Calculated properties

According to optB88-vdW, Sn substituting for As (4-fold site) in YCuAs2 (P4/nmm) (1 in 16) has a DOS within ~0.4 eV of EF of 0.282 states/eV per atom.

According to vdW-DF-C09, LuNbSe6 (Pm) (remark: doubtful: it includes the strain energy of another functional's geometry) has a formation energy of -0.9 eV per atom.

According to PBEsol, a substitutional S impurity at the C site (S_{C}) in HfC (I4/mmm) (1-in-16 doping, with +1% equibiaxial strain parallel to (001)) (remark: doubtful) has a substitution energy E_sub of -1.0 eV.

According to r2SCAN, a substitutional Ga impurity at the Pb site (Ga_{Pb}) in Ag5Pb2O6 (P-31m) (1 out of 4) has an a-axis lattice constant of 5.812 angstrom, a c of 6.410 angstrom, an average distance from the dopant site to its 6 nearest neighbors of 2.034 angstrom and a volume change per atom of -5.353 %.

According to PBE, the (110) face of Mo (film thickness 15.6 Å) has a mean NN distance of 2.687 angstrom, a z_max − z_min of the slab's atomic positions of 13.23 angstrom and a shortest interatomic contact of 2.649 angstrom.

At the PBEsol level, neutral C at an interstitial site (C_{i}) in cubic ReO3 (Pm-3m) (32-atom simulation cell, Re-rich chemical potentials) (remark: doubtful) shows a defect formation enthalpy ΔHf of 3.1 eV.

At the r2SCAN level, a neutral vacancy on the Ni sublattice (V_{Ni}) (site 2 of 5) in Mn3Co2Ni7 (P2/m) (24-site supercell, all Δμ = 0 relative to the elemental phases) shows a defect formation enthalpy ΔHf of 2.0 eV.

According to PBEsol+D3(BJ), a neutral vacancy on the Cl sublattice (V_{Cl}) in LiCl (Immm) (32-atom simulation cell, -2% equibiaxial strain parallel to (110)) has a calculated largest energy gap near the Fermi level of 3.886 eV and a calculated occupied-unoccupied gap of 1.111 eV. Measurements on undoped LiCl (Fm-3m) find a band gap of 9.4 eV.

At the PET-MAD-S 1.6 (machine-learned potential) level, a substitutional Ga impurity at the Sn site (Ga_{Sn}) in SnGeBr2I2 (P2/m) (1 out of 4) (remark: doubtful: it includes the strain energy of another functional's geometry) shows a substitution energy E_sub of 0.6 eV.

At the SCAN level, a neutral native P interstitial (P_{i}) in AlGaP2 (P4/mmm) (simulation box of 32 atoms) shows a DOS within ~0.4 eV of EF of 0.246 states/eV per atom.

According to r2SCAN, a substitutional Au impurity at the Pt site (Au_{Pt}) in CoPtSi2 (Pmc21) (with 25% gold) has a DOS within ~0.4 eV of EF of 0.240 states/eV per atom.

According to PBE, a neutral vacancy on the Sn sublattice (V_{Sn}) in normal spinel Zn2SnO4 (simulation box of 28 atoms) has a largest atomic spin magnetic moment of 0.604 μ_B.

According to r2SCAN, a substitutional Cu impurity at the Ag site (Cu_{Ag}) in La2AuAgSb4 (P-4m2) (1 out of 4) (remark: doubtful: it includes the strain energy of another functional's geometry) has a substitution energy E_sub of 0.2 eV.

At the PBEsol+D3 level, the (110) face of chalcopyrite AgInS2 (film thickness 6.2 Å) shows an electron affinity of 4.3 eV.

According to LDA, the (100) surface of CaZrAl2Pb2 (I4mm) (6.4 Å film) has a calculated VBM–CBM gap of 0.0 eV.

According to PBEsol, a sheet of Si3H (P-3m1) (1 monolayer) has an electron affinity of 3.8 eV.